DFT results

1. FeO (iron monoxide) [I-4m2]: HSE06 hybrid DFT largest spin moment on one atom 3.044 μB; vs observed: FeO (Fm-3m): ordered moment 4.03 μB (for Fe, for the composition Fe₀.₉₉O, at 8 K, by neutron diffraction, on a powder)
2. MgCoO2 [R-3m], at p = 6 GPa: HSE06 hybrid DFT largest spin moment on one atom 2.614 μB
3. AgCdMnF6 [C2/c]: PBE+U largest spin moment on one atom 3.870 μB
4. BaFe2Al9 [P6/mmm]: DFT (PBE) largest spin moment on one atom 0.000 μB
5. Ca2MnGaO5 [Cc]: r2SCAN meta-GGA largest spin moment on one atom 3.750 μB
6. rutile-type cobaltous fluoride, under biaxial strain of -1.2% in the (001) plane: r2SCAN meta-GGA largest spin moment on one atom 2.741 μB, energy relative to the unstrained cell 2.063 meV/atom, mean in-plane stress, positive in tension -1.939 GPa; vs observed: unstrained CoF2 (rutile, P42/mnm): ordered moment 2.57 μB (powder, for Co, neutron diffraction)
7. LiVBr4 [I41md]: revPBE largest spin moment on one atom 1.874 μB
8. Mn3Ni2VO8 [C2/m]: PBE+U largest spin moment on one atom 4.580 μB